Yb2Cu(SO4)2(TeO3)2 (P-1): theory against experiment

Volume. Calculations give 14.12 Å³/atom with r2SCAN and 14.14 Å³/atom with r2SCAN+U. In the lab it is 13.93 Å³/atom (100 K, diffraction).